{"formula": "SnSe", "sg": "P6_3/mmc", "xc": "rev-vdW-DF2", "B0 [GPa]": 46, "measured": "SnSe (alpha-SnSe, GeS type, orthorhombic Pnma): bulk modulus 31.1 GPa (synchrotron powder XRD in DAC)"}